Calculations on Pd6PtFe7 in P4/mmm, #123 with SevenNet-l3i5 (machine-learned potential) yield an elastic stiffness coefficient c44 of 68.38 GPa, a VRH Poisson's ratio of 0.358, a longitudinal wave speed c_L in a polycrystal of 4.649 km/s, a polycrystalline shear wave velocity of 2.184 km/s and a Θ_D (elastic) of 303.3 K. With MACE-MPA-0 (machine-learned potential), we obtain for HgSiNBi in P3m1, #156 (remark: without LO-TO splitting) a top zone-centre optical mode of 727 cm^-1. With PBE+U, we obtain for FeCu2SiTe4 in Fmm2, #42 a hole effective mass m_h* harmonically averaged over directions of 0.257 m₀ and a max. atomic spin moment m_s of 3.532 Bohr magnetons. With DFT-PBE, we obtain for chalcopyrite InAgSe2 (at 1.5 GPa) a mean atomic volume of 28.0 Å³ per atom. In experiments on InAgSe2 (I-42d) at ambient pressure, the volume is 27.27 Å³/atom (diffraction). Calculations on ordered Mo0.25W0.75S2 in Imm2, #44 (-1% biaxial strain in the (010) plane) with r²SCAN+rVV10 yield a hole effective mass m_h* harmonically averaged over directions of 0.736 m₀, an E_strained − E_unstrained of 3.638 meV atom⁻¹ and a mean in-plane stress (negative in compression) of -3.181 GPa. Calculations on Hg2Pt in P4/mmm, #123 (-1.5% uniaxial strain along [110]) with DFT-PBEsol (remark: doubtful) yield an average electron speed at the Fermi level of 9.188 10⁵ m/s. With LDA+U, we obtain for SnTiBa2O6 in P4/mmm, #123 (+1.2% uniaxial strain along [001]) an E_strained − E_unstrained of 1.529 meV atom⁻¹ and a σ_uniaxial (tensile > 0) of 3.115 GPa. With DFT (LDA), we obtain for ordered KCl0.75Br0.25 in Pmmm, #47 (-1.2% biaxial strain in the (010) plane) a lattice parameter a of 3.651 angstrom, a b of 5.278 angstrom, a c lattice constant of 10.31 angstrom, a mass density of 2.865 g/cm^3, a nearest-neighbor distance averaged over all atoms of 3.130 angstrom and a shortest bond length from K to its first coordination sphere of 3.087 angstrom. With PBE+D3(BJ), we obtain for ordered In0.75Ga0.25Se in P3m1, #156 (+2% biaxial strain in the (10-10) plane) a hole effective mass m_h* harmonically averaged over directions of 0.129 m₀, an E_strained − E_unstrained of 3.590 meV atom⁻¹ and a mean in-plane stress (negative in compression) of 0.983 GPa. With PET-OMAD-S (machine-learned potential), we obtain for NiPd2PtGe4 in Pm, #6 (-1.5% biaxial strain in the (001) plane) a mean atomic volume of 15.1 Å³ per atom. With DFT-PBE, we obtain for In3Sb2As in P3m1, #156 a mean atomic volume of 34.2 Å³ per atom. Calculations on tetragonal GeO2 (+1% biaxial strain in the (001) plane) with DFT-PBE (remark: doubtful) yield an average ε_∞ of 4.606 and a static refractive index n(0) averaged over directions of 2.146. Experimentally, unstrained GeO2 (P42/mnm) has an electronic permittivity of 4.1 (in the basal plane). Experimentally, unstrained GeO2 (tetragonal, rutile, P42/mnm) has a refractive index of 2.05.